β-cobalt aluminide, under an applied pressure of 3 GPa by PBEsol -> volume 11.1 Å³ per atom
graphite (C) (P63/mmc) by LDA -> volume 8.4 Å³ per atom; vs lab value: volume = 8.82 Å³/atom (diffraction)
AlB2-type scandium diboride (P6/mmm, hexagonal), (10-10)-plane biaxial strain: -1.6% by r²SCAN -> volume 9.8 Å³ per atom; vs lab value: unstrained ScB2 (P6/mmm): volume = 10.08 Å³/atom (diffraction)
Ti2AlN (P63/mmc) by CHGNet 0.3.0 (machine-learned potential) -> volume 13.2 Å³ per atom